Crystal  Symmetry  Theory  Volume per atom [Å³ per atom]  measured
YCuTeSe  P3m1  r2SCAN  26  -
KVMoCl6  P1  r²SCAN+U+rVV10  28  -
pyroxene CaCoGe2O6  -  r²SCAN+U  12  -
LuBiO2Cl2  Pmma  r²SCAN+rVV10  17  -
BaSbAs  Cmmm  r²SCAN+rVV10  32  -
MnPt2Zn  P4/mmm  r2SCAN  15  -
BaSrRh4As4  P4/mmm  r2SCAN  21  -
Yb3(PO4)2  R-3m  PBE  12  -
sulvanite-type Cu3NbTe4  P-43m  HSE06  27  -
gray As  R-3m  r²SCAN+rVV10  22  volume = 21.30 Å³/atom (4 K, diffraction)
RbK2Ag3As2  R-3m  r²SCAN+rVV10  27  -
LiCrF4  Cmmm  r2SCAN  11  -